Calculated properties

formula; space group; case; measured; functional; remark; theoretical energy gap [eV]
TeAsI; P3m1; -; -; DFT (LDA); -; 0.96
LaTlS2; R-3m; -; -; HSE06@PBE; -; 2.75
YLu2TaO7; Cmcm; (001) in-plane biaxial strain of +0.75%; -; TPSS; -; 3.53
TaHf7N4; P3m1; -; -; rev-vdW-DF2; -; 0.00
Pb2ZnSTe2; I4/mmm; at 4.5 GPa; -; hybrid DFT (HSE06); doubtful; 0.30
MgCuSTe; P4/mmm; at 1.5 GPa; -; DFT (r2SCAN); -; 0.00
Ti3Pd5; P4/mmm; at 10 GPa; -; HSE12s+SOC; -; 0.00
MgZn2O3; P3m1; -; MgZn2O3 (alloy, P63mc): band gap 3.99 eV (film, optical transmission); GW (G0W0@r2SCAN); -; 3.09
C18Br2F10N2S2; P21/c; at 4 GPa; -; r2SCAN+D3(BJ)-ATM; -; 1.91
Ag3Cd2PO6; C2/m; -; -; DFT (r2SCAN); -; 0.67
SrLaScO4; I4mm; -; -; hybrid DFT (HSE06); -; 4.85
Au4Ge; P4/nbm; -; -; HSEsol; -; 0.00
B2 RuAl; Pm-3m; (110) in-plane biaxial strain of -1.6%; unstrained RuAl (Pm-3m): band gap 0 eV (metallic, no gap); DFT (LDA); -; 0.00
C3H5N9; P-1; -; -; HSE06+D3; -; 4.64
B20 CrGe; P213; spins tetrahedral; -; hybrid DFT (HSE06); -; 0.00
In2Ga3Al3Sb8; P3m1; -; -; hybrid DFT (HSE06); -; 0.63
LaMnSbO6; P312; -1% biaxial strain in the (0001) plane; -; HISS; -; 4.96
AuGe4; Ccce; -; -; hybrid DFT (HSE06); -; 0.00
NaCaIrH6; P42/mmc; -; -; HSEsol; -; 4.50
Nb6Zn7; R-3m; -; -; optB88-vdW; -; 0.00
Mg2Zn2S2TeSe; Pm; at the lattice parameters of Mg2Cd2S2TeSe; -; SOGGA11-X; -; 3.58
NbW2S6; Cm; at the lattice parameters of NbW2Se6; -; hybrid DFT (HSE06); -; 0.00
WIr2Co; Amm2; -; -; DFT (LDA); -; 0.00
Hf2CoNi3Si4; Cm; [001]–[010] shear strain: +0.75%; -; DFT (r2SCAN); -; 0.00